Computed values

MgAs4Se8 in C2/m by r2SCAN+D3(BJ) -> average volume per atom 24.5 Å³/atom
intermetallic Nb8Mo in I4/mmm by HSE06 hybrid DFT -> average volume per atom 17.5 Å³/atom
Lu3InC in Pm-3m, -0.8% biaxial strain in the (110) plane by BLYP -> average volume per atom 22.3 Å³/atom
gold bismuth antimonide Au12Bi3Sb in Fmm2 by r2SCAN meta-GGA -> average volume per atom 20.8 Å³/atom
intermetallic TiCu6Al in Pmm2 by vdW-DF-C09 -> average volume per atom 12.2 Å³/atom
UNCl in P4/nmm by DFT (PBEsol) -> average volume per atom 16.9 Å³/atom [expt.: volume 17.97 Å³/atom (diffraction)]
Y4Hf2As5P in Cm by r2SCAN meta-GGA -> average volume per atom 22.4 Å³/atom
intermetallic Mn2AgAl3 in P4/mmm, -4.5% uniaxial strain along [001] by WC -> average volume per atom 13.6 Å³/atom
CuGe4Se3Te2 in I4mm, at 3 GPa by DFT (PBEsol) -> average volume per atom 21.1 Å³/atom
tetragonal TiZn2O4, +0.75% biaxial strain in the (001) plane by rigid-ion Morse (force field) -> average volume per atom 10.8 Å³/atom [expt.: unstrained TiZn2O4 (P4322): volume 10.81 Å³/atom (diffraction)]
intermetallic NiCuAl in Imma by r2SCAN meta-GGA -> average volume per atom 12.4 Å³/atom
ytterbium palladium arsenide YbPdAs in P-62m, at 2 GPa by MACE-MPA-0 (machine-learned potential) -> average volume per atom 18.8 Å³/atom